Crystal  Symmetry  System  Functional  Remark  Result  experimental value
CPZr2  P-3m1, No. 164  -  r²SCAN  -  resistivity at 300 K 112.2 μΩ cm  -
vacancy-ordered double perovskite rubidium hexachlorozirconate  -  -  WC  doubtful  hole mass (harmonic mean over directions) 1.799 m_e  -
GeSbTi  P4/nmm, No. 129  -  GGA-PBEsol  -  resistivity times mean free path, ρλ (along c) 49.83 10⁻¹⁶ Ω m²  -
Al2GaP2Sb  Cm, No. 8  -  PET-OMat-S (machine-learned potential)  -  energy of formation -0.38 eV per atom  -
B1 strontium telluride  -  -  GLLB-SC  -  theoretical band gap 3.31 eV  smallest direct gap = 3.6 eV (optical spectroscopy)
BiRbS2  R-3m, No. 166  -  GGA-PBEsol  -  elastic constant C33 68.89 GPa; elastic constant C44 26.71 GPa; Poisson's ratio (Hill average) 0.261; longitudinal speed of sound in a polycrystal 3.710 km/s; transverse speed of sound in a polycrystal 2.110 km/s; elastic Debye temperature 229.9 K  -
Ga2Li  Fm-3m, No. 225  -  GGA-PBEsol  -  lowest optical phonon at the zone centre (negative if imaginary) 112.1 cm⁻¹  -
B3 beryllium telluride  -  under an applied pressure of 4 GPa  GGA-PBEsol  -  lattice constant a 5.503 Å; density 5.445 g/cm³; mean distance to the nearest neighbour 2.383 Å; shortest distance from Be to its first shell of neighbours 2.383 Å; longest distance from Be to its first shell of neighbours 2.383 Å; change in volume -5.725 %  BeTe (sphalerite, F-43m) at ambient pressure: a = 5.626 Å (298 K); BeTe (zincblende, F-43m) at ambient pressure: density = 5.09 g/cm³ (calculated density)
GaInN2  R-3m, No. 166  -3% (0001) biaxial strain  HSE06@PBE  -  theoretical band gap 1.83 eV  In0.5Ga0.5N (alloy, wurtzite, P63mc): band gap = 1.75 eV (film, 295 K, optical absorption)
AlN2Sc  P4/nmm, No. 129  +0.8% (001) biaxial strain  r²SCAN  -  strain normal to the (001) plane -0.515 %  -
rock-salt SrSe  Fm-3m  -  GGA-PBEsol  -  volume 29.9 Å³ per atom  volume = 30.23 Å³/atom (diffraction)
antifluorite sodium oxide  -  -2% axial strain in the [001] direction  LAK  -  volume 13.6 Å³ per atom  unstrained Na2O (Fm-3m): volume = 14.25 Å³/atom (diffraction)
MgO (magnesium oxide)  Fm-3m, No. 225  -  GW (G0W0@PBE)  -  theoretical band gap 7.17 eV  band gap = 7.8 eV (direct)
K (potassium)  Fm-3m, No. 225  -  vdW-DF2  -  volume 63.5 Å³ per atom  K (Im-3m): volume = 75.62 Å³/atom (diffraction)
AlWCAs  P3m1  -  r²SCAN  -  volume 16.0 Å³ per atom  -
Hf2N4NbTi  I-4m2, No. 119  -  GGA-PBEsol  -  bulk modulus 295 GPa  -